Calculated properties

formula; space group; method; ΔH_f [eV per atom]; lab value
BRe2W; Cmcm; DFT-r2SCAN; -0.25; -
Al5In3O12; Ia-3d; DFT-r2SCAN; -2.71; -
AlO3Sc; P63cm; r2SCANh; -3.61; -
MgMoTeO6; P21212; r2SCAN+rVV10; -2.07; -
Mg2GaSbN4; Pmn21; DFT-r2SCAN; -0.56; -
Mg4N4Ti; Cmcm; DFT-r2SCAN; -1.08; -
Cr3N4Ti; Pm-3m; DFT-r2SCAN; -1.09; -
GeSiTa; P3212; DFT-r2SCAN; -0.30; -
CdGe2O5; P-1; r2SCAN+rVV10; -1.77; -
Bi2O6W; C2/m; r2SCAN+rVV10; -1.88; Bi2O6W (Pca21): formation enthalpy -1441 kJ/mol (oxide-melt solution calorimetry)
cubic antiperovskite Ca3NP; -; DFT-r2SCAN; -1.22; -
O2Zr5; C2/c; DFT-r2SCAN; -1.71; -
GeN4SiZn2; P21; DFT-r2SCAN; -0.65; -
AsK3Se3; P213; r2SCAN+rVV10; -1.07; -
CsDyS2; P63/mmc; DFT-r2SCAN; -2.15; -
Ba4Te2I3; P-3m1; vdW-DF-cx; -1.73; -
Y3In2Ga3O12; Ia-3d; r2SCANh; -2.77; -
O8Sr3Ta2; R-3m; DFT-r2SCAN; -3.21; -
Ga8NiSc2; P4/mmm; DFT-r2SCAN; -0.49; -
PPt5Zn; P4/mmm; DFT-r2SCAN; -0.47; -
Fe10Si2Y; C2/m; DFT-r2SCAN; -0.18; -
BaW4O12; P6/mmm; DFT-r2SCAN; -2.47; -
cryolite-type F6Na3Ti; -; r2SCAN+U; -3.31; -
HgTe; F-43m; r2SCAN+rVV10; -0.17; formation enthalpy -33.9 kJ/mol (298 K)